First-principles data

Measurements on NiSi (Pnma) find a work function of 4.84 eV. With r²SCAN, we obtain for the (001) surface of B20 NiSi (P213) (13.4 Å film) an E_vac − EF of 4.7 eV.
Experiment gives CrSiTe3 (R-3) an ordered moment of 2.86 μB (layered rhombohedral, single crystal, for Cr, 2 K, dc magnetization). With r²SCAN+rVV10, we obtain for chromium silicon telluride (CrSiTe3) (R-3) a max. atomic spin moment ms of 3.300 μ_B.
Calculations on P substituting for Se in Bi2Se (I41/amd) (1 in 8) with PBEsol yield an energy of substitution of 1.0 eV.
With PBE, we obtain for a (10-10)-oriented film of zinc sulfide (ZnS) (ca. 13 Å thick, outermost sulfur exchanged for tellurium) an E_vac − E_VBM of 4.4 eV.
With PBEsol, we obtain for the (100) surface of Fe4Co intermetallic (C2/m) (t_film = 11.4 Å) a surface energy per unit area of 3.0 J/m^2.
Calculations on the (10-10) surface of calcium lithium arsenide (CaLiAs) (P-62m) (t_film = 6.2 Å) with PET-OMat-S (machine-learned potential) yield a surface energy per unit area of 0.9 J/m^2.
When Sb2Se3 (Pnma) is measured, a = 11.741, b = 3.962, c = 11.585 Å (orthorhombic, 40 K, Pnma setting, powder XRD, on the paper's own axes) and the density is 5.81 g/cm³ (300 K). Calculations on orthorhombic Sb2Se3 (Pnma) with rev-vdW-DF2 yield a lattice parameter along the a axis of 11.90 angstrom, a unit-cell parameter b of 4.021 angstrom, a lattice constant c of 11.44 angstrom, a mass density of 5.832 g cm⁻³, a ⟨dNN⟩ of 2.702 angstrom and an average layer spacing d_avg of 5.949 angstrom.
With PBE, we obtain for a neutral Ir vacancy (site 2 of 3) in Ir5CoAl6 (Cmmm) (36-atom cell, from the pure elements) an E_form of 1.5 eV.
Calculations on the (001) surface of AgCuSn intermetallic (I4/mmm) (t_film = 12.8 Å) with PBE yield a ⟨dNN⟩ of 2.738 angstrom, a geometric slab thickness excluding atomic radii of 10.16 angstrom and a min. internuclear distance of 2.699 angstrom.
Calculations on Bi3Se2S (P-3m1) with PBE yield a calculated electronic band gap of 0.0 eV.
In the lab, GaSb (F-43m) shows a shear modulus of 34.2 GPa (isotropic average of measured elastic constants), a Young's modulus of 76 GPa (sphalerite), a C11 of 88.3 GPa, a C12 of 40.26 GPa (zincblende, 298 K), a C44 of 43.22 GPa (single crystal, 300 K) and a Poisson's ratio of 0.31 (zincblende). With PBE, we obtain for gallium antimonide (GaSb) (remark: doubtful) a Hill shear modulus of 18.62 GPa, an aggregate Young's modulus Y (VRH) of 49.26 GPa, a C11 of 68.01 GPa, a C12 of 35.38 GPa, a C44 of 20.35 GPa and a νH of 0.323.
With r²SCAN, we obtain for Sn substituting for Ti in TiZrCN (R3m) (25% Sn) a lattice parameter along the a axis of 3.211 angstrom, a lattice constant c of 15.62 angstrom, a ⟨dNN⟩ (dopant site, 6-fold coordination) of 2.264 angstrom and a lattice volume change on a per-atom basis of 3.430 %.
With r²SCAN, we obtain for the (100) surface of TaVN2 (Imm2) (4.3 Å film) an E_vac − EF of 4.0 eV.
With PBEsol, we obtain for a substitutional mercury impurity at the aluminum site in gallium aluminum arsenide (GaAlAs2) (P3m1) (-0.8% biaxial strain in the (0001) plane, 1/9 doping) an energy of substitution of 1.8 eV.
Calculations on the (100) surface of titanium gallium antimonide (TiGaSb) (Fdd2) (t_film = 7.9 Å) with LDA yield a calculated electronic band gap of 0.0 eV.
With PBE+D3(BJ), we obtain for magnesium zinc chloride (MgZnCl4) (C2/m) a bulk modulus of 23 GPa.
Calculations on a neutral Cu vacancy (next to 4 Al, 2 Cu and 6 Ni) in Ni3Cu3Al2 (P-4m2) (32-atom cell) with PBEsol yield a density of states N(E) averaged over approximately EF ± 0.4 eV of 0.388 states/eV per atom.
Calculations on Mg2SnSiN4 (I-4) with PET-OMat-S+D3(BJ) (machine-learned potential) (remark: without LO-TO splitting) yield a highest-frequency Γ mode without LO–TO splitting of 769 cm^-1.
Calculations on the (110) surface of RuIr intermetallic (P4/mmm) (t_film = 3.8 Å) with PBE yield a density of states N(E) averaged over approximately EF ± 0.2 eV of 1.901 states/eV per atom.
With MACE-MPA-0 (machine-learned potential), we obtain for YAlTaNbO8 (P2) a cell volume per atom of 12 Å^3/atom.
With LDA, we obtain for a substitutional bromine impurity at the tellurium site (site 1 of 2) in a sheet of MoSeTe (8.33% Br doping) a calculated occupied-unoccupied gap of 0.000 eV.
Calculations on niobium lead silicide (Nb6PbSi) (Pm-3) with PET-OMat-S (machine-learned potential) yield a cell volume per atom of 18 Å^3/atom.
With PET-OMat-S (machine-learned potential), we obtain for Hf3Zn2CoGa3 intermetallic (P-6) (remark: doubtful: the cell and its end members may not have kept one structure) a mixing energy relative to HfCoGa and HfZnGa in the P-62m structure of -2.298 meV/atom.
Calculations on tantalum manganese germanide (TaMnGe4) (C2/m) with PBEsol yield a density of states N(E) averaged over approximately EF ± 0.2 eV of 0.396 states/eV per atom, a near-EF spin polarization of 10.29 % and a max. atomic spin moment ms of 1.353 μ_B.